monoclinic Cd6S2Se3Te (Cm), -1.6% (001) biaxial strain; LDA; cell volume per atom: 27.1 Å³/atom
triclinic C6H4ClN3 (P-1); rVV10; cell volume per atom: 10.4 Å³/atom; vs observed: volume = 10.63 Å³/atom (100 K, diffraction)
cubic Laves phase LaAl2 (Fd-3m); AM05; cell volume per atom: 21.8 Å³/atom
rhombohedral AgCO3 (R-3c); r2SCAN; cell volume per atom: 11.4 Å³/atom
monoclinic Sn4Ge4SeSTe6 (Pm), -1% (001) biaxial strain; HSE06; cell volume per atom: 28.3 Å³/atom
monoclinic Mo3ReSe4Te4 (Pm), uniaxial strain ∥ [010]: -0.5%; r2SCAN+rVV10; cell volume per atom: 23.0 Å³/atom
monoclinic C2H4Sb4 (Cc), at 4.5 GPa; HSE06+D3(BJ); cell volume per atom: 14.4 Å³/atom
orthorhombic Cu2O (Imma), -0.5% (010) biaxial strain; PBEsol; cell volume per atom: 12.4 Å³/atom; vs observed: unstrained Cu2O (Pn-3m): volume = 12.96 Å³/atom (diffraction)
TiOsFeAl (F-43m); r2SCAN; cell volume per atom: 13.4 Å³/atom
orthorhombic Hf3WCo2Ge3 (Amm2); SevenNet-0 (machine-learned potential) (remark: doubtful: it relaxed to a cell whose proportions differ from the given one's by over 8%); cell volume per atom: 16.0 Å³/atom
hexagonal CrB (P63/mmc); r2SCAN; cell volume per atom: 9.1 Å³/atom; vs observed: CrB (Cmcm): volume = 8.55 Å³/atom (diffraction)
rhombohedral Al4BN4As (R3m); r2SCAN; cell volume per atom: 11.8 Å³/atom
Rb2LiAsF6 (Fm-3m), -3.6% uniaxial strain along [001]; HSE06; cell volume per atom: 15.0 Å³/atom
Ga2As2Se3Te3 (P2/m), +0.5% uniaxial strain along [010]; HSE06; cell volume per atom: 26.1 Å³/atom
Zr5B4 (R-3m); r2SCAN; cell volume per atom: 16.1 Å³/atom
Mn2Ni4SiGe (P4/mmm); r2SCAN (remark: doubtful); cell volume per atom: 11.7 Å³/atom
monoclinic C18H8N4O2 (C2/m); rVV10; cell volume per atom: 9.6 Å³/atom; vs observed: volume = 10.04 Å³/atom (296 K, diffraction)
tetragonal Rb2O8IBr (I-4m2); SG4; cell volume per atom: 20.1 Å³/atom
tetragonal Sn4Ta4TeSe3 (I4mm), -1% (001) biaxial strain; r2SCAN+D3(BJ); cell volume per atom: 22.7 Å³/atom
cubic perovskite SrNbO3 (Pm-3m), at 5 GPa; MS0; cell volume per atom: 12.9 Å³/atom; vs observed: SrNbO3 (Pnma) at ambient pressure: volume = 13.07 Å³/atom (diffraction)
monoclinic C4HClN2S2 (P21/c); PET-OMat-S+D3(BJ) (machine-learned potential); cell volume per atom: 16.4 Å³/atom; vs observed: volume = 16.40 Å³/atom (100 K, diffraction)
MoNiAg2Al6 (Amm2); PET-MAD-S 1.6 (machine-learned potential); cell volume per atom: 15.0 Å³/atom
monoclinic CaSc2SiO6 (Cc); HSE06; cell volume per atom: 12.6 Å³/atom
monoclinic Zr6Si2BC (C2/m); PBEsol; cell volume per atom: 17.1 Å³/atom
monoclinic MgCdHg4S6 (Cm), uniaxial strain ∥ [100]: +0.8%; r2SCAN; cell volume per atom: 25.5 Å³/atom
Ca3Cu2O5 (Immm), -1% biaxial strain in the (010) plane; PET-MAD-S 1.6 (machine-learned potential); cell volume per atom: 11.9 Å³/atom
Ag12Al5Zn (P-62m); MACE-MPA-0 (machine-learned potential); cell volume per atom: 16.8 Å³/atom
orthorhombic IrRu5 (Cmmm), at 12 GPa; PBEsol; cell volume per atom: 13.0 Å³/atom
Ga3AlBSb5 (R3m), +2% biaxial strain in the (0001) plane; PBEsol; cell volume per atom: 27.3 Å³/atom
orthorhombic Cu2CdGeSe2Te2 (Fmm2); PET-MAD-S 1.6 (machine-learned potential); cell volume per atom: 25.9 Å³/atom
monoclinic TlKIn2O2 (Cm); r2SCAN; cell volume per atom: 22.6 Å³/atom
monoclinic Nb2HfTaC2N2 (C2/m); HSE06; cell volume per atom: 11.1 Å³/atom